DFT results

Calculations on AlSiSe3 (P-31m, No. 162) with r²SCAN+rVV10 yield a V/N of 22.8 Å³ per atom.
Calculations on ThNi2H6 (P6/mmm, No. 191) with r2SCAN meta-GGA yield an incompressibility of 129 GPa.
With r²SCAN+rVV10, we obtain for NaYCl4 (P-1, No. 2) a theoretical density of 2.89 g/cm3, an energy above the lowest-energy combination of other phases of -2 meV per atom and a cohesive energy (E_coh) of 4.29 eV atom⁻¹.
Calculations on Dy2Mo2O7 pyrochlore (j: 0.1, double counting: following, bands: pbesol, kelvin: 600) with PBEsol+DMFT at 600 K with J = 0.1 eV (remark: 4f levels left out) yield a magnetic-ion character at the poorer band edge in DMFT, set to 0 if gapless or if a wide band determines the gap of 0.00 %.
With HSE06 hybrid DFT, we obtain for MnSiO3 (C2/c, No. 15) a magnetic moment per atom of 0.00 μB per atom.
Measurements on ThTi2O6 (β, brannerite, C2/m) find a density of 6 g/cm³ (single crystal, directly measured). With r2SCAN meta-GGA, we obtain for ThTi2O6 (P-31m, No. 162) a theoretical density of 6.23 g/cm3, an energy above the lowest-energy combination of other phases of 13 meV per atom and a cohesive energy (E_coh) of 7.20 eV atom⁻¹.
With r2SCAN meta-GGA, we obtain for TiPdSi (Pnma) an enthalpy of formation of -0.87 eV atom⁻¹.
In the lab, CuScO2 (R-3m) shows an optical gap of 3.88 eV (3-layer polytype, powder, UV-vis absorption spectra). Calculations on delafossite CuScO2 (R-3m, No. 166) with HSE06 hybrid DFT yield a computed minimum direct band gap of 3.65 eV.